DFT results

crystal & symmetry & case & theory & remark & result & observed \\
\hline
Ti₂WNi & #123 & - & EAM (force field) & - & mean atomic volume 16 Å^3/atom & - \\
K₂CuGaF₆ & #12 & - & TASK & - & calculated band gap E_g 4.6 eV & - \\
Rb₂SnH₆ & #164 & - & DFT (r2SCAN) & - & mean atomic volume 16 Å^3/atom & - \\
BaZn₂GeAs & #107 & - & vdW-DF3-opt2 & - & formation energy from the elements -0.5 eV/atom & - \\
PdCuSn₂ & #225 & - & rSCAN & - & formation energy from the elements 0.0 eV/atom & - \\
AgCuIn₂Te₄ & #121 & - & DFT (r2SCAN) & - & lattice parameter a 6.370 Å; cell parameter along the c axis 12.66 Å; density 5.892 g/cm³; avg. NN distance r_NN 2.667 Å & - \\
NbVCN & #187 & - & AM05 & - & calculated band gap E_g 0.0 eV & - \\
ScGaAl₂N₄ & #6 & at 4 GPa & HSE06+BSE & - & n(589 nm) with excitonic effects 2.389 & - \\
Cs2ZrCl6 & P-3m1 & +1.5% uniaxial strain along [1-100], other dimensions held & HSE12+SOC & - & calculated direct gap E_g,dir 5.514 eV; E_strained − E_unstrained 0.515 meV atom⁻¹; stress along the uniaxial loading direction (positive for tension) 0.326 GPa & Cs2ZrCl6 (Fm-3m): optical gap 4.77 eV (nanostructure, UV-visible absorption onset) \\
HfPtSe2Te2 & C2/m & - & vdW-DF2 & - & mean atomic volume 29 Å^3/atom & - \\
KLiZrF₆ & #149 & - & DFT-PBEsol & without LO-TO splitting & highest optical phonon frequency at Γ 569 cm⁻¹ & - \\
Cu₂InGaSe₂Te₂ & #5 & - & DFT (r2SCAN) & - & minimum optical phonon frequency ω_min at the Γ point (imaginary modes negative) 55.66 cm⁻¹ & - \\
GaAlBAs₃ & #20 & - & SCAN & - & mean atomic volume 19 Å^3/atom & - \\
LiCu₃TiS₄ & #215 & - & HISS & - & bulk modulus K 50 GPa & - \\
rock-salt PbTe & Fm-3m & +1.2% uniaxial strain along [111] & DFT-PBEsol & - & E_strained − E_unstrained 0.604 meV atom⁻¹; stress along the uniaxial loading direction (positive for tension) 0.487 GPa & - \\
nickel monoxide & #63 & - & DFT-PBEsol & - & highest Γ-point phonon frequency of the simulation cell 456.7 cm⁻¹; max. atomic spin moment m_s 1.262 Bohr magnetons & NiO (phase not stated): ordered moment 1.9 μB (for Ni, antiferromagnetic ordered phase) \\
Hf3Se4Te2 & P3m1 & - & HSE06+D3(BJ) & - & formation energy from the elements -1.3 eV/atom & - \\
MgCu₂SnTe₄ & #121 & - & DFT-PBEsol & - & minimum optical phonon frequency ω_min at the Γ point (imaginary modes negative) 42.70 cm⁻¹ & - \\
Mn₂CoIn & #216 & -1.5% biaxial strain in the (111) plane, other dimensions held & DFT (LDA) & not the ground state & total magnetic moment per atom 1.9 μ_B/atom & unstrained Mn2CoIn (F-43m): saturation moment per atom 0.475 μB (polycrystal, 5 K, SQUID) \\
ZnCdSi₂As₄ & #82 & - & DFT (r2SCAN) & - & formation energy from the elements -0.2 eV/atom & - \\
IrPtGe4 & P4/mmm & - & SCAN & - & DOS within ~0.2 eV of E_F 0.219 states/eV per atom & - \\
tetragonal SrHfO3 & I4/mcm & - & HISS & - & calculated band gap E_g 6.6 eV & SrHfO3 (cubic perovskite, Pm-3m): band gap 6.1 eV \\
HfMnRuRh & #216 & - & hybrid DFT (HSE06) & - & DOS within ~0.2 eV of E_F 0.474 states/eV per atom; spin polarization ratio near the Fermi energy 39.84 %; Voigt–Reuss–Hill shear modulus 94.28 GPa; VRH-averaged elastic modulus E 242.3 GPa; elastic tensor component C11 300.8 GPa; elastic tensor component C12 131.8 GPa & - \\
Na₂TiCrTe₄ & #10 & - & DFT (r2SCAN) & - & total magnetic moment per atom 0.5 μ_B/atom & - \\
CdMg₂S₂Se & #160 & - & DFT-PBEsol & - & θ_D from elastic constants 252.4 K & - \\
Y₂ScAg & #99 & - & PET-OMat-S (machine-learned potential) & - & bulk modulus K 47 GPa & - \\
fluorite CdF2 & Fm-3m & - & DFT (r2SCAN) & - & Voigt–Reuss–Hill shear modulus 35.18 GPa; VRH-averaged elastic modulus E 95.72 GPa; elastic tensor component C11 190.3 GPa; elastic tensor component C12 76.50 GPa; elastic tensor component C44 25.22 GPa; highest Γ-point phonon frequency of the simulation cell 407.4 cm⁻¹ & shear modulus 33 GPa, C11 184 GPa (fluorite, single crystal, 295 K), C12 66.2 GPa (fluorite, single crystal, 295 K), C44 22 GPa (fluorite, single crystal, 295 K) \\
Mg2Si & Fm-3m & +1.2% uniaxial strain along [001] & DFT-PBEsol & without LO-TO splitting & highest optical phonon frequency at Γ 278 cm⁻¹ & unstrained Mg2Si (Fm-3m): highest zone-centre phonon 267 cm⁻¹ (at 300 K) \\
In₄P₂BiSb & #115 & - & DFT-PBEsol & - & elastic tensor component C44 25.12 GPa; Hill-averaged Poisson ratio 0.319; longitudinal wave velocity of the polycrystalline aggregate 3.648 km/s; aggregate shear-wave velocity V_S 1.882 km/s; θ_D from elastic constants 200.9 K & - \\
HfSeTe & P3m1 & - & r2SCAN+rVV10 & - & mean atomic volume 28 Å^3/atom & - \\
CsClF₆ & #148 & - & DD-RSH-CAM+SOC & - & calculated band gap E_g 7.0 eV & - \\
Nb₂WTiC₄ & #8 & - & hybrid DFT (HSE06) & - & formation energy from the elements -0.2 eV/atom & - \\